- tetragonal NbAs [I4_1md], +2.4% (001) biaxial strain, out-of-plane dimension fixed: DFT-PBEsol (remark: without LO-TO splitting) highest Γ-point phonon frequency 248 1/cm; vs observed: unstrained NbAs (non-centrosymmetric body-centred tetragonal (NbAs type), I41md): highest zone-centre phonon 268.2 cm⁻¹ (single crystal, 300 K, polarized micro-Raman)
- trigonal Cd4Mg2Se3Te3 [P3m1], at 1.5 gigapascals: RPBE+D3 calculated E_g 0.8 eV
- orthorhombic Fe3Mn [Pmm2], +0.8% isotropic strain within the (010) plane: PET-OMat-S (machine-learned potential) strain energy per atom 2.047 meV atom⁻¹, average in-plane stress (σ_xx + σ_yy)/2 (tensile > 0) 3.754 GPa
- monoclinic Al6Cu2Ir [P2/m], at 12 gigapascals: PET-OMAD-S (machine-learned potential) average volume per atom 15 Å³ per atom
- ScInAl2O6 [R3], -1% biaxial strain in the (11-20) plane: DFT-PBEsol cell parameter a 5.076 Å, unit-cell edge length c 13.13 Å, mass per unit volume 5.223 g cm⁻³, avg. NN distance r_NN 1.915 Å, minimum first-shell distance around Sc 2.045 Å, longest Sc–X distance (X = first-shell neighbor) 2.200 Å
- monoclinic Sb2S3 [C2/m], -1.5% strain applied along the [100] axis: PBE+D3(BJ) calculated minimum direct energy gap 0.893 eV; vs observed: unstrained Sb2S3 (Pnma): smallest direct gap 1.72 eV (single crystal, optical absorption)
- tetragonal ZnHgFeCr [P4mm], at 8 gigapascals: DFT-PBEsol (remark: not the ground state) magnetic moment per atom 1.3 μ_B/atom
- monoclinic WNb3C2 [Cm]: DFT-r2SCAN mean density of states in a window of roughly ±0.2 eV centred on E_F 0.394 states/eV per atom
- rhombohedral SnCoO3 [R-3]: rev-vdW-DF2 (remark: not the ground state; doubtful) mean density of states in a window of roughly ±0.2 eV centred on E_F 0.247 states/eV per atom
- LiLu4AlSe8 [F-43m], -1.2% biaxial strain in the (110) plane: DFT-PBEsol mass per unit volume 6.513 g cm⁻³, avg. NN distance r_NN 2.528 Å, minimum first-shell distance around Lu 2.698 Å, longest Lu–X distance (X = first-shell neighbor) 2.843 Å, lattice strain Δd/d_0 of the (110) planes 1.177 %
- β-Hg [I4/mmm]: DFT-r2SCAN (remark: doubtful: it relaxed to a cell whose proportions differ from the given one's by over 8%) compression modulus 17 GPa; vs observed: Hg (solid, R-3m): bulk modulus 38.2 GPa (isothermal)
- rhombohedral MoWS4 [R3m], [11-20] axis strained by +3%, remaining dimensions unchanged: vdW-DF-C09 reciprocal of the direction-averaged inverse hole effective mass 0.599 m_0
- monoclinic Ge3TiO8 [P2/m]: DFT-HSE06 calculated minimum direct energy gap 3.096 eV
- hexagonal ErSi2: DFT-PBEsol (remark: doubtful) mean density of states in a window of roughly ±0.2 eV centred on E_F 2.145 states/eV per atom, Fermi velocity averaged over the Fermi surface 1.005 10⁵ m/s
- Ta2NbAl9 [Fmmm]: DFT-r2SCAN mean density of states in a window of roughly ±0.4 eV centred on E_F 0.149 states/eV per atom
- K5AgS3 [P-62m], +1.5% biaxial strain in the (0001) plane: HSE06@PBE calculated minimum direct energy gap 2.140 eV